First-principles data

## RuMo3N4 (P-6m2, #187)
DFT (PBE) results
DOS within ~0.2 eV of E_F: 0.530 states/eV per atom

## Cu2MoRu (P4/mmm, #123)
DFT (r2SCAN) results
remark: without LO-TO splitting
highest Γ-point phonon frequency: 254 cm⁻¹

## alpha-LiIO3
SevenNet-0 (machine-learned potential) results
V/N: 13.9 Å³/atom
expt.: volume = 13.44 Å³/atom (diffraction)

## YAu2 (I4/mmm, #139)
DFT (PBEsol) results
calculated density: 13.26 g/cm^3
mean NN distance: 2.971 Å
cell length a: 3.681 Å
lattice parameter c: 8.928 Å
⟨d⟩ from the Y site to its 10 NNs: 2.993 Å
expt.: a = 3.691, c = 8.959 Å (MoSi2 type)

## 6H-SiC (P63mc), -1.5% uniaxial strain along [0001]
GFN1-xTB (tight binding) results
CBM effective mass: 0.61 mₑ
expt.: unstrained SiC (6H, P63mc): electron mass = 0.69 m_e

## rocksalt YS (Fm-3m, #225), +1.6% biaxial strain in (001), no Poisson relaxation
DFT (PBEsol) results
mean NN distance: 2.729 Å
minimum first-shell distance around S: 2.729 Å
longest center-to-vertex distance in the S coordination polyhedron: 2.773 Å

## bcc V
DFT (PBEsol) results
bulk modulus B_0: 198 GPa
expt.: bulk modulus = 158 GPa

## Ta2Mo3 (R-3m, #166)
PET-OMat-S (machine-learned potential) results
enthalpy of formation: -0.16 eV/atom